DFT results

Task: estimate the OFR2 result for In$_{7}$Sn$_{2}$ (space group P$\bar{3}$1m, trigonal) (+0.8% biaxial strain in the (11-20) plane).
Answer: atomic volume 26 Å³ per atom

Task: estimate the hybrid DFT (HSE06) result for Cs2RbKF4 (space group P2/m).
Answer: theoretical direct band gap 7.428 eV

Task: estimate the DFT (r2SCAN) result for ordered W$_{0.25}$Mo$_{0.75}$C (space group Pmm2, orthorhombic).
Answer: atomic volume 10 Å³ per atom

Task: estimate the DFT (r2SCAN) result for InNi$_{2}$Sn (space group P4/mmm, tetragonal) (on the lattice of PdNi2Sn).
Answer: DOS within ~0.2 eV of E$_{F}$ 0.396 states/eV per atom, Fermi-surface average of v$_{F}$ 6.636 10⁵ m/s, highest spin moment of any atom 0.000 Bohr magnetons, unscreened plasma energy averaged over polarisation directions 6.443 eV, basal-plane Drude plasma energy ħω_p 6.178 eV and unscreened plasma frequency along c 6.944 eV

Q: What does DFT (r2SCAN) give for Ba$_{3}$Cr$_{2}$S$_{6}$ (space group I4/mmm, tetragonal)?
A: The formation enthalpy is -1.8 eV/atom.

Q: What does hybrid DFT (HSE06) give for In$_{3}$GaNAs$_{3}$ (space group R3m, rhombohedral)?
A: The DOS within ~0.2 eV of E$_{F}$ is 0.085 states/eV per atom.

Q: What does hybrid DFT (HSE06) give for Ba$_{3}$Ca$_{3}$Bi$_{2}$SbH$_{3}$ (space group R32, rhombohedral) (at 2 GPa)?
A: The change in cell volume is -5.522 %.

Task: estimate the DFT (LDA) result for V3Zn6Al2Ga (space group C2/m) (-2.25% biaxial strain in the (001) plane).
Answer: atomic volume 13 Å³ per atom

Q: What does vdW-DF3-opt1 give for Ag2TlBiCl6 (space group R3) (+3% biaxial strain in the (0001) plane)?
A: The energy difference ΔE with respect to the unstrained lattice is 3.246 meV per atom and the half-trace of the in-plane stress tensor (compression negative) is 0.685 GPa.

Task: estimate the PET-OMat-S (machine-learned potential) result for MgNiCu (space group Imma, orthorhombic) (remark: without LO-TO splitting).
Answer: highest phonon wavenumber at q = 0 (without LO–TO splitting) 330 cm^-1

Q: What does HSEsol give for RbCoF6 (space group R-3m)?
A: The highest spin moment of any atom is 1.663 Bohr magnetons.

Task: estimate the DFT (r2SCAN) result for hexagonal CrSi$_{2}$ (-3% biaxial strain in the (0001) plane, other dimensions held) (remark: without LO-TO splitting).
Answer: highest phonon wavenumber at q = 0 (without LO–TO splitting) 534 cm^-1
Measurements on CrSi2 (P6222) find a highest zone-centre phonon of 456 cm⁻¹ (the highest Raman-active mode, at 295 K, by Raman spectroscopy, on a single crystal).

Task: estimate the PET-OMat-S (machine-learned potential) result for LaIrRh (space group Imma, orthorhombic).
Answer: Hill shear modulus 50.93 GPa, aggregate Young's modulus Y (VRH) 136.8 GPa, ν$_{H}$ 0.343, longitudinal wave velocity of the polycrystalline aggregate 4.123 km/s, v$_{t}$ (polycrystal) 2.016 km/s and θ$_{D}$ from elastic constants 251.9 K

Q: What does LAK give for Ta$_{3}$Pt$_{4}$ (space group I4/mmm, tetragonal)?
A: The DOS within ~0.2 eV of E$_{F}$ is 0.402 states/eV per atom.

Q: What does AM05+SOC give for Ga$_{2}$Te$_{3}$ (space group R$\bar{3}$m, rhombohedral) (on the lattice of In2Te3)?
A: The theoretical energy gap is 0.0 eV.
In experiments on unstrained Ga2Te3 (defect zincblende, F-43m), the band gap is 1.35 eV.

Task: estimate the DFT-PBEsol result for Ca2MgTe3 (space group Cc).
Answer: atomic volume 40 Å³ per atom

Q: What does DFT-PBEsol give for BeMn$_{4}$Se$_{2}$Te$_{3}$ (space group Cm, monoclinic) (on the lattice of BeCd4Se2Te3) (remark: without LO-TO splitting)?
A: The highest phonon wavenumber at q = 0 (without LO–TO splitting) is 409 cm^-1.

Task: estimate the LAK result for SrAg$_{2}$P$_{2}$ (space group I4/mmm, tetragonal) (on the lattice of SrPd2P2).
Answer: DOS within ~0.2 eV of E$_{F}$ 0.116 states/eV per atom

Task: estimate the hybrid DFT (HSE06) result for BaAgZn$_{2}$Ga (space group Imm2, orthorhombic) (at 2 GPa) (remark: without LO-TO splitting).
Answer: highest phonon wavenumber at q = 0 (without LO–TO splitting) 177 cm^-1

Task: estimate the DFT (r2SCAN) result for CsBaBr$_{3}$ (space group I4/mcm, tetragonal).
Answer: atomic volume 46 Å³ per atom

Q: What does TM give for Mg$_{3}$GeN (space group Pm$\bar{3}$m, cubic)?
A: The atomic volume is 15 Å³ per atom.

Task: estimate the rev-vdW-DF2 result for Mo2Al (space group I4/mcm).
Answer: DOS within ~0.2 eV of E$_{F}$ 0.771 states/eV per atom

Task: estimate the rVV10 result for VZnBr4 (space group C2/m) (remark: not the ground state).
Answer: atomic volume 26 Å³ per atom

Task: estimate the DFT (r2SCAN) result for Ag10InSn (space group C2/m).
Answer: minimum first-shell distance around Sn 2.939 Å and largest Sn–ligand distance in the first coordination shell 3.000 Å